Computed values

Compound & Symmetry & System & Functional & Remark & Result & experimental value \\
\hline
BiS2 & C2/m & (001) surface, 4.4 Å film & PBE+D3(BJ) & doubtful: it includes the strain energy of another functional's geometry & surface energy 0.31 J/m² & - \\
Ba3Hf2SnO9 & P-3m1 & N substituting for O (next to 2 Hf), 1 in 18 & HSE06 & - & calculated widest gap near the Fermi level 3.381 eV; net spin moment of the cell 1 μB; largest spin moment on one atom 0.583 μB & - \\
(101̄0) hexagonal MgZnSe₂ surface & P6₃mc & 10.8-Å-thick slab & PBE & - & mean distance to the nearest neighbour 2.458 Å; distance between the film's outermost nuclei 10.28 Å; shortest distance between two atoms 2.313 Å & - \\
Cu2O & Pn-3m & (111) surface, 9.8 Å film & PBE & - & electron affinity 4.26 eV & Cu2O (cuprite, Pn-3m): electron affinity 3.2 eV \\
Hg2STe & P-4m2 & under -0.5% of biaxial strain in the (001) plane & PBE & - & lattice constant a 4.461 Å; lattice constant c 6.350 Å & - \\
LiPt6Cd & P4/mmm & Ag substituting for Cd, 1 in 4 & PBEsol & - & density of states within about 0.4 eV of the Fermi level 0.704 states/eV per atom & - \\
Ni3Si & Pm-3m & neutral Si-on-Ni antisite, 32-atom cell & PBEsol & - & density of states within about 0.4 eV of the Fermi level 0.501 states/eV per atom & - \\
(112̄0) rhombohedral InAlAsSb surface & R3m & 8.7-Å-thick slab & PBE & - & surface energy 0.34 J/m² & - \\
B2 HfCo & Pm-3m & (110) surface, 8.9 Å film & PBE & - & surface energy 1.68 J/m² & - \\
alpha-SnO & - & point defect Liᵢ⁰, biaxially strained by -0.75% in the (001) plane, cell of 32 atoms & PBE+D3(BJ) & - & largest shift of a host atom 0.234 Å & - \\
Sb2SeTe2 & R3m & sheet, 2 layers & r2SCAN+D3(BJ) & doubtful & ionization potential 4.48 eV & - \\
trigonal ZnSiN₂ & P3m1 & point defect Al(Si), ε_biaxial = +1.2%, strain plane (0001) in the ordered-cell basis, doping level 1/9 & SevenNet-l3i5 (machine-learned potential) & - & substitution energy -0.62 eV & - \\
(010) orthorhombic SnGeO₄ surface & Cmmm & 13.1-Å-thick slab & WC & doubtful: it includes the strain energy of another functional's geometry & surface energy 1.14 J/m² & - \\
monoclinic Nb₂W₂MoS₁₀ & Cm & 2D form, 1 monolayer & rVV10 & - & energy of formation -0.93 eV per atom & - \\
rhombohedral Zr₄O₄TeS₃ & R3 & - & PBE & - & mean electron mass 0.90 electron masses & - \\
(110) cubic CoGe surface & Pm3̄m & 6.1-Å-thick slab & MACE-MPA-0 (machine-learned potential) & - & surface energy 0.58 J/m² & - \\
tetragonal KMgBi & P4/nmm & - & r²SCAN & - & lattice constant a 4.897 Å; lattice constant c 8.389 Å & a = 4.881, c = 8.377 Å (295 K, powder X-ray diffraction) \\
triclinic TeSe₅ & P1 & point defect Vac(Se)⁰ (site 5 of 5), supercell of 30 atoms & PBEsol & - & mean outward shift of the defect site's first shell of neighbours -0.166 Å; largest shift of a host atom 0.230 Å & - \\
(001) tetragonal rutile VO₂ surface & - & 5.6-Å-thick slab & SevenNet-l3i5 (machine-learned potential) & - & surface energy 1.07 J/m² & - \\
TiO2 & Pnma & Nb substituting for Ti, 1 in 8 & r²SCAN & doubtful & net spin moment of the cell 0.164 μB; largest spin moment on one atom 0.033 μB & - \\
RhAl3 & Pm-3m & (111) surface, 8.9 Å film & PBE & - & density of states within about 0.2 eV of the Fermi level 0.399 states/eV per atom & - \\
tetragonal Ba₂ZrTiO₆ & P4/mmm & - & PBEsol & - & lattice constant a 5.747 Å; lattice constant c 4.100 Å; density 6.251 g/cm³; mean distance to the nearest neighbour 2.173 Å; mean distance from Ba to its 12 nearest neighbours 2.882 Å & - \\
(010) β-AuSe surface & - & 3.7-Å-thick slab & PBE & - & density of states within about 0.2 eV of the Fermi level 0.227 states/eV per atom & - \\
PbTe & - & film with its surfaces parallel to the (001) planes, approx. thickness 10 Å, Cd instead of the outermost Pb & revPBE & doubtful & density of states within about 0.2 eV of the Fermi level 0.425 states/eV per atom & - \\
rhombohedral Ag₂BrI & R3m & point defect Se(Br), on 1 of 7 sublattice sites & PBEsol & doubtful: the moment doesn't fit the electron count, so bands are partly filled on this k-mesh & net spin moment of the cell 0.759 μB; largest spin moment on one atom 0.127 μB & - \\
orthorhombic Hf₄CN₃ & Cmmm & point defect B(N) (site 1 of 2), on 1 of 12 sublattice sites & PBEsol & doubtful & density of states within about 0.4 eV of the Fermi level 0.226 states/eV per atom & - \\
ZrTaC2 & R-3m & neutral Ta vacancy, 28-atom cell, from the pure elements & LDA & - & defect formation energy 7.06 eV & - \\
ThSb₂ & - & film with its surfaces parallel to the (100) planes, approx. thickness 9 Å, P instead of the outermost Sb & PBEsol & - & work function 4.49 eV & - \\
trigonal GaInN₂ & P3m1 & point defect Vac(In)⁰, supercell of 36 atoms & PBE0@PBE & - & calculated widest gap near the Fermi level 1.139 eV; calculated gap between filled and empty levels 1.139 eV; net spin moment of the cell 3 μB; largest spin moment on one atom 0.271 μB & In0.5Ga0.5N (alloy, wurtzite, P63mc): band gap 1.75 eV (film, 295 K, optical absorption) \\
(110) tetragonal SnSiGe₂ surface & I4̄2d & 10.3 Å slab, dangling bonds saturated with H & PBEsol & - & calculated smallest direct gap 0.938 eV & - \\
monoclinic HfS₃ & P2₁/m & - & MACE-MPA-0+D3(BJ) (machine-learned potential) & - & volume 19.7 Å³ per atom & - \\
TaMoC2 & Imm2 & W substituting for Ta, 12.5% W & PBEsol & - & density of states within about 0.4 eV of the Fermi level 0.477 states/eV per atom & - \\